Calculated properties

MgMn3SeTe3 (#5) | DFT (PBEsol) | bulk modulus K: 40 GPa
Sc2Ru2Al (#71), +0.8% (001) biaxial strain | PET-OMat-S (machine-learned potential) | E(ε) − E(0): 1.794 meV per atom | mean in-plane normal stress in the tension-positive convention: 1.990 GPa
wurtzite cadmium(II) telluride (#186), -1% uniaxial deformation along [0001] | bond-order (force field) | E(ε) − E(0): 0.542 meV per atom | uniaxial stress (tension positive): -0.499 GPa
Hf2SbS (R3m) | DFT (PBEsol) (remark: without LO-TO splitting) | highest Γ-point phonon frequency: 346 cm-1
calcium difluoride (#225) | SevenNet-l3i5 (machine-learned potential) | volume per atom: 14.0 Å³/atom [expt.: volume = 13.50 Å³/atom (100 K, diffraction)]
Ga4PSb3 (#8), -0.8% (001) biaxial strain | CHGNet 0.3.0 (machine-learned potential) (remark: without LO-TO splitting) | highest Γ-point phonon frequency: 253 cm-1
CsRb2KAu2Bi2 (#6) | DFT (PBEsol) | heat of formation: -0.39 eV atom⁻¹
In3Al2P2As3 (#160) | hybrid DFT (HSE06) | heat of formation: -0.45 eV atom⁻¹
Y2ZnIn (P4/mmm), -1.2% uniaxial strain along [001] | MS0 | density of states within about 0.2 eV of the Fermi energy: 0.658 states/eV per atom | mean carrier speed at the Fermi energy: 3.629 10⁵ m/s | E(ε) − E(0): 0.746 meV per atom | uniaxial stress (tension positive): -0.856 GPa
WNbFe (Imma) | AM05 | calculated VBM–CBM gap: 0.00 eV
AuGaSiSe4 (#82) | DFT (PBEsol) (remark: doubtful) | ⟨ε_∞⟩: 9.580 | mean long-wavelength refractive index: 3.095
Ag2Sn3 (#164), cell parameters taken from Ag2In3 | hybrid DFT (HSE06) | calculated VBM–CBM gap: 0.00 eV